Computed values

1. LiSc3Al2 [P-3m1]: DFT-PBE heat of formation -0.31 eV atom⁻¹
2. manganous bromide (MnBr2) [Pbcn]: r2SCAN+U+rVV10 heat of formation -1.22 eV atom⁻¹ [lab value: MnBr2 (trigonal, P-3m1): formation enthalpy = -379 kJ/mol (298 K)]
3. CrCoGe [P63/mmc]: DFT-PBE heat of formation -0.12 eV atom⁻¹
4. HgInAlTe4 [I-4]: HSE06+D3 heat of formation -0.40 eV atom⁻¹
5. Mg3NiO4 [P4/mmm]: r2SCAN+U+rVV10 heat of formation -2.60 eV atom⁻¹
6. wurtzite MnO [P63mc]: r2SCAN+U+rVV10 heat of formation -1.95 eV atom⁻¹ [lab value: MnO (Fm-3m): formation enthalpy = -385 kJ/mol (298 K)]
7. CsK2CoO2 [I4/mmm]: DFT (r2SCAN) heat of formation -1.22 eV atom⁻¹
8. ordered Cs0.5Rb0.5NbCl3 [Fm-3m]: DFT (r2SCAN) heat of formation -1.63 eV atom⁻¹